Na4Au3 (Cmmm, #65); rev-vdW-DF2; calculated bandgap energy 0.00 eV
CuAl2-type Ta2Ni (I4/mcm); PBE; DOS near EF (about ±0.2 eV) 1.000 states/eV per atom
Hg2SSe (Cm, #8), (010) biaxial strain, ε∥ = +2.4%, ε⊥ = 0; LDA; ΔE vs. the undeformed cell 11.87 meV atom⁻¹; average in-plane stress (tensile positive) 2.857 GPa
TiSSe (P-3m1, #164); r2SCAN+SOC; calculated bandgap energy 0.00 eV
Mo2Se3Te (P3m1), +1% biaxial strain in the (0001) plane; PBE+D3(BJ); calculated Eg (direct) 1.011 eV [lab value: Mo2Se3Te (alloy, P63/mmc): optical gap = 1.42 eV (1 layer, photoluminescence peak)]
rutile TiO2 (P42/mnm); PBEsol (remark: without LO-TO splitting); highest optical phonon frequency at Γ 794 1/cm [lab value: highest zone-centre phonon = 826 cm⁻¹ (rutile, B2g, highest Raman-active mode)]
NaTl2MnF6 (I4/mmm); PBE+U; volume per atom 16.1 Å3/atom
Ag2IBr (P4/mmm, #123); PBE; calculated bandgap energy 0.56 eV
CoNi3Si8 (Cmmm, #65), (001) plane strained biaxially by -0.5%; PBEsol; volume per atom 12.7 Å3/atom
HfPtSi (F-43m, #216), (110) plane strained biaxially by -1%; PBEsol; calculated Eg (direct) 2.014 eV
BiSbSe3 (Cm); PBE+D3(BJ); volume per atom 26.8 Å3/atom
Cu3Mg2CdSb4 (P-42m, #111), at 4 GPa; PBEsol; volumetric change -5.848 %
CsAg3S2 (C2/m); r²SCAN; volume per atom 24.4 Å3/atom [lab value: volume = 24.09 Å³/atom (diffraction)]
MnFeB2 (Pmc21); PBE; total magnetic moment per atom 0.80 μB/atom [lab value: MnFeB2 (alloy, Pnma): saturation moment per atom = 0.6816 μB (magnetometry)]
La2Ag4SnGa (R-3m, #166); PET-MAD-S 1.6 (machine-learned potential); wavenumber of the lowest-lying optical phonon at the Brillouin zone centre (negative if imaginary) 28.94 1/cm
Hg3Zn2Se2Te3 (R3m, #160), under uniaxial strain of +2.4% in the [11-20] direction; PBE; volume per atom 31.6 Å3/atom
BaZrS3 (P3m1); optB88-vdW; bulk modulus B0 63 GPa
MgAg2In (Fm-3m, #225); rVV10; DOS near EF (about ±0.2 eV) 0.216 states/eV per atom; average Fermi velocity 13.97 10⁵ m/s
GaSe, freestanding sheet; LDA; electron affinity χ 3.73 eV
Hf4WC5 (R-3m, #166); PBEsol; ΔEf -0.83 eV atom⁻¹
Sn4SSe3 (Pm, #6); HSE06; calculated bandgap energy 1.10 eV [lab value: Sn4SSe3 (alloy, Pnma): band gap = 0.99 eV (77 K)]
Sr2TiSnO6 (Fm-3m, #225); LDA; calculated Eg (direct) 3.187 eV
GeSi2O6 (C222, #21), (100) plane strained biaxially by +1.2%; PBEsol; volume per atom 14.8 Å3/atom
orthorhombic NiGe (Pnma, #62), under uniaxial strain of -1% in the [001] direction; LDA; longest Ge–neighbour distance in the first coordination sphere 2.453 Å; mean transverse normal strain 0.323 %